Computed values

Co2Ni3Al5 (Cmmm, orthorhombic) / GGA-PBE (remark: doubtful: it includes the strain energy of another functional's geometry) / formation energy from the elements -0.61 eV per atom
In2PAs (P-4m2, tetragonal) / PET-OMAD-S (machine-learned potential) / bulk elastic modulus 59 GPa
PbGeP2 (P3m1, trigonal) / PBE+D3(BJ) / lowest optical phonon frequency at Γ (imaginary shown as negative) 45.26 1/cm
zincblende BP / PET-OMat-S (machine-learned potential) / V/N 11.7 A^3/atom; vs experiment: volume = 11.77 Å³/atom (diffraction)
L10 CoPt (P4/mmm) / GGA-PBEsol / magnetic moment per atom 1.17 Bohr magnetons per atom; vs experiment: net moment = 1.2 μB/atom
ScAl3O6 (Cm, monoclinic) / GGA-PBEsol (remark: doubtful) / effective mass of electrons 1.03 m₀
PbCaHfZrO6 (F-43m, cubic) / GGA-PBEsol (remark: without LO-TO splitting) / maximum zone-center phonon frequency (no LO-TO splitting) 871 1/cm
WMoS2Se2 (P-6m2, hexagonal), (0001) in-plane biaxial strain of +0.5% / r²SCAN+D3(BJ)-ATM / V/N 19.6 A^3/atom
InTe, sheet / PBE+D3(BJ)+SOC / lowest optical phonon frequency at Γ (imaginary shown as negative) 30.04 1/cm
InB3P4 (P-43m, cubic) / PET-MAD-S 1.6 (machine-learned potential) / lowest optical phonon frequency at Γ (imaginary shown as negative) 142.8 1/cm
CuZn (R-3m, rhombohedral), (0001) in-plane biaxial strain of +0.75% / r²SCAN / density of states within about 0.2 eV of the Fermi energy 0.262 states/eV per atom
Heusler MnRu2Si (Fm-3m, cubic), +3% biaxial strain parallel to (001), zero out-of-plane strain / RPBE / density of states within about 0.2 eV of the Fermi energy 0.609 states/eV per atom / mean Fermi velocity ⟨vF⟩ 2.875 10⁵ m/s / spin polarization near EF 94.56 % / maximum local spin moment 2.914 Bohr magnetons